DFT results

| Formula | Space group | Case | Method | Remark | Result | experimental value |
|---|---|---|---|---|---|---|
| SrCa2PbTeSe3 | Pm, monoclinic | - | DD-r2SCANH | - | computed band gap 3.30 eV | - |
| Cu5Si | Cmmm, orthorhombic | - | r2SCAN meta-GGA | - | E_f -0.04 eV/atom | - |
| BCl | P42/nmc | at 1.5 GPa | rVV10 | - | volume 19.1 Å³ per atom | BCl (P42/nmc) at ambient pressure: volume = 22.29 Å³/atom (diffraction) |
| AsSeCl | P21/m, monoclinic | - | DFT-LDA | without LO-TO splitting | highest-frequency Γ mode without LO–TO splitting 275 cm-1 | - |